Computed values

ordered K0.5Li0.5TaO3 (space group R32) (at 3 GPa) was studied in HSE06@PBE, where its calculated smallest direct gap equals 4.481 eV.

Ga6PAs5 (space group Cm) (-2.25% biaxial strain in the (001) plane, other dimensions held) was studied in HSE06@PBE, where its calculated smallest direct gap equals 1.441 eV.

Within PBE, ordered Sn0.25Ge0.75Se0.25Te0.75 (space group Cm) (+2% biaxial strain in the (001) plane, other dimensions held) is found to have a calculated smallest direct gap of 0.637 eV.

cubic double perovskite Cs2NaBiF6 was studied in rSCAN, where its calculated smallest direct gap equals 5.627 eV.

hafnium germanate (HfGeO4) (space group I-4m2) (on the lattice of HfTiO4) was studied in PBE, where its calculated smallest direct gap equals 2.888 eV.

Experimentally, unstrained InN (P63mc) has a band gap of 0.7 eV (photoluminescence). wurtzite InN (space group P63mc) (-0.75% biaxial strain in the (10-10) plane) was studied in mBJ, where its calculated smallest direct gap equals 0.855 eV.

As measured, LaCuOS (P4/nmm) has a band gap of 3.1 eV (ZrCuSiAs type, direct). Within PW91, LaCuOS (space group P4/nmm) is found to have a calculated smallest direct gap of 1.778 eV.

When MgGeN2 (Pna21) is measured, the band gap is 4.28 eV (film, optical transmittance). magnesium germanium nitride (MgGeN2) (space group P3m1) was studied in HSE06@PBE, where its calculated smallest direct gap equals 1.471 eV.

Within GW (G₀W₀@PBE), B3 beryllium monosulfide (+0.75% uniaxial strain along [001]) is found to have a calculated smallest direct gap of 7.201 eV.

Within GW (G₀W₀@PBE), ordered Sc0.5Ga0.5N (space group P3m1) (on the lattice of ScInN2) is found to have a calculated smallest direct gap of 1.800 eV.

Experimentally, unstrained SnO2 (rutile, P42/mnm) has a band gap of 3.8 eV (powder, UV-vis-NIR diffuse reflectance). Within GW (G₀W₀@PBE), rutile tin(IV) oxide (+2.25% shear strain between [100] and [001]) is found to have a calculated smallest direct gap of 1.730 eV.

Experiment gives BN (hexagonal (layered), P63/mmc) a smallest direct gap of 6.42 eV (film, 300 K, photocurrent excitation spectroscopy). hexagonal boron nitride (+1.5% biaxial strain in the (0001) plane, other dimensions held) was studied in LDA, where its calculated smallest direct gap equals 3.244 eV.

Cs2SnI6 (space group Fm-3m) was studied in HSE06, where its calculated smallest direct gap equals 0.707 eV.

Within LDA, Ruddlesden-Popper Ba2ZrO4 (space group I4/mmm) is found to have a calculated smallest direct gap of 3.104 eV.

When Si3N4 (Fd-3m) is measured, the band gap is 4.8 eV (c (cubic)). γ-trisilicon tetranitride (space group Fd-3m) was studied in r2SCANh, where its calculated smallest direct gap equals 4.785 eV.

Within LDA, ordered Mg0.25Cd0.25Zn0.5O (space group P3m1) is found to have a calculated smallest direct gap of 0.568 eV.